Within DFT-PBEsol, cubic BiTe (No. 225) (+0.75% biaxial strain in the (001) plane) is found to have a volume per atom of 33.0 A^3/atom. In the lab, unstrained BiTe (Fm-3m) shows a volume of 33.85 Å³/atom (diffraction).
Within PET-OMat-S (machine-learned potential), orthorhombic Sc₄S₃ (No. 65) (-4.5% biaxial strain in the (001) plane) is found to have a volume per atom of 18.2 A^3/atom.
Within MACE-MPA-0 (machine-learned potential), cubic TiNi₄Au (No. 216) (at 2.5 GPa) is found to have a volume per atom of 12.6 A^3/atom.
tetragonal ordered Cd₀.₈Zn₀.₂Se (No. 82) (-3.6% biaxial strain in the (001) plane) was studied in DFT-PBEsol, where its volume per atom equals 26.3 A^3/atom.
tetragonal LuSF (No. 129) was studied in MS-B86bl, where its volume per atom equals 15.5 A^3/atom. When LuSF (R-3m) is measured, the volume is 18.72 Å³/atom (diffraction).
Within DFT-PBEsol, cubic BaSrAgBi (No. 216) (-2% biaxial strain in the (111) plane) is found to have a volume per atom of 32.5 A^3/atom.
Within rev-vdW-DF2, trigonal ordered Sn₀.₈Ge₀.₂S₀.₈Se₁.₂ (No. 156) (+1.2% uniaxial strain along [0001]) is found to have a volume per atom of 24.5 A^3/atom.
Within r2SCAN+D3(BJ), TiP2O6F2 (P-3m1) is found to have a volume per atom of 12.4 A^3/atom.
Within PET-OMAD-S (machine-learned potential), La3Pt3InGaSn (Pm) (-3% biaxial strain in the (100) plane) is found to have a volume per atom of 22.0 A^3/atom.
Within HSE06+D3, face-centered cubic Kr is found to have a volume per atom of 55.6 A^3/atom.
Within DFT-PBEsol, monoclinic H₄CoO₂Br₂ (No. 12) (remark: doubtful: the cells may differ in a second way, such as a distortion that only some of them made, so their differences needn't come from the stated change) is found to have a volume per atom of 14.3 A^3/atom.
Within HSE06+D3(BJ), monoclinic BaSbTe₂F (No. 12) is found to have a volume per atom of 29.4 A^3/atom.